Simulation summary

[PBEsol] Sr3ZrTiRuO9 (space group P3m1): largest atomic spin magnetic moment = 1.027 μB
[LDA] GdCl3 (space group P63/m), -1% uniaxial strain along [0001]: largest atomic spin magnetic moment = 6.933 μB
[PBE] MnCd3SeTe3 (space group Amm2), at 4 GPa: largest atomic spin magnetic moment = 4.086 μB
[PBEsol] GdBi (space group Fm-3m): largest atomic spin magnetic moment = 6.779 μB
[PBE+U] HgP2Cr2O8 (space group Fddd): largest atomic spin magnetic moment = 3.690 μB
[r²SCAN] Ca2MnF6 (space group Cmce): largest atomic spin magnetic moment = 4.580 μB
[revTPSS] BaMn2Bi2 (space group I4/mmm): largest atomic spin magnetic moment = 3.857 μB; vs expt.: ordered moment = 3.83 μB (for Mn, at 4 K, by neutron diffraction, on a single crystal)
[mBJ] lithium niobate-type TiFeO3, +1% biaxial strain in the (0001) plane: largest atomic spin magnetic moment = 3.666 μB; vs expt.: unstrained TiFeO3 (R-3): ordered moment = 4 μB (for Fe, approximate, neutron diffraction)
[PBE+U] FeAl2O4 (space group I41/amd): largest atomic spin magnetic moment = 3.710 μB
[HSE06] Cr5Te8 (space group P-3m1), at 2 GPa: largest atomic spin magnetic moment = 3.453 μB
[PBE+U] ilmenite-type MnNiO3, -1.6% biaxial strain in the (11-20) plane: largest atomic spin magnetic moment = 2.901 μB; vs expt.: unstrained MnNiO3 (R-3): ordered moment = 2.2 μB (for Mn, neutron diffraction)
[PBE+U] RbNa2Mn2F7 (space group I4/mmm): largest atomic spin magnetic moment = 4.650 μB
[PBEsol+U] Li2MnSiO4 (space group Fmm2): largest atomic spin magnetic moment = 3.978 μB
[PBEsol] BaSrCrO3 (space group Imm2) (remark: not the ground state; doubtful): largest atomic spin magnetic moment = 2.635 μB
[LAK] BaNiF4 (space group Cmc21): largest atomic spin magnetic moment = 1.796 μB; vs expt.: ordered moment = 2 μB (for Ni, approximate; moments along b axis)
[PBE] Mn2Os5B4 (space group Pbam): largest atomic spin magnetic moment = 3.500 μB